K3YbSi2O7 (P63/mcm): calculated and measured properties

Volume. Calculations give 15.17 Å³/atom with r2SCAN meta-GGA. In the lab it is 15.13 Å³/atom (diffraction).